Q: What does r2SCANh give for GaNbO4 (F-43m) (under uniaxial strain of +1.5% in the [110] direction, other dimensions fixed)?
A: The computed band gap is 6.39 eV.

Task: estimate the r2SCAN+D3(BJ)-ATM result for ZrTiN2O (Fmm2).
Answer: computed band gap 1.37 eV

Q: What does GGA-PBEsol give for B3P2Sb (Imm2) (at 6 GPa)?
A: The computed band gap is 0.41 eV.

Task: estimate the rVV10 result for Sn4S2TeSe (Pm).
Answer: computed band gap 0.51 eV

Q: What does HSE give for cubic BAs (F-43m) (+1.5% uniaxial strain along [001])?
A: The computed band gap is 1.69 eV.
As measured, unstrained BAs (cubic (zinc blende), F-43m) has a band gap of 1.82 eV (single crystal, 300 K, UV-visible absorption).

Q: What does DD-RSH-CAM give for Y2ScInN4 (I4/mmm) (under 6 GPa pressure)?
A: The computed band gap is 1.63 eV.

Q: What does r2SCAN+rVV10 give for Cs2Pb2BrCl5 (Cm)?
A: The computed band gap is 3.43 eV.

Q: What does HSE give for TiAu2Zn (P4/mmm)?
A: The computed band gap is 0.00 eV.

Q: What does DFT-LDA give for CdSnAs2 (P-4m2) (biaxial ε_∥ = +1.2%, (001) plane)?
A: The computed band gap is 0.00 eV.
Experimentally, unstrained CdSnAs2 (chalcopyrite, I-42d) has a band gap of 0.26 eV (298 K).

Task: estimate the vdW-DF2 result for ordered Mg0.75Zn0.25O (Pmmm) (biaxially strained by +2.4% in the (001) plane, cell otherwise fixed).
Answer: computed band gap 2.53 eV

Task: estimate the HSE result for V2W (C2/m).
Answer: computed band gap 0.00 eV

Task: estimate the r2SCANh result for CsRbCaCl4 (I4mm).
Answer: computed band gap 6.35 eV

Task: estimate the GW (G₀W₀@r2SCAN) result for K2CaCd2Te4 (C2/m).
Answer: computed band gap 2.55 eV

Q: What does optPBE-vdW give for Ti3Te2 (I4/mmm)?
A: The computed band gap is 0.00 eV.

Task: estimate the WC result for TiNiGe (Pnma) (uniaxial strain ε = +2% along [010]).
Answer: computed band gap 0.00 eV

Task: estimate the mBJ result for CuGaSiSe4 (I-4).
Answer: computed band gap 2.17 eV